O3-CrNaO2 by r2SCAN+rVV10 => formation energy -2.33 eV per atom; vs measured: formation enthalpy -876.5 kJ/mol, or -2.271 eV/atom (298 K, Kubaschewski's thermochemical tables)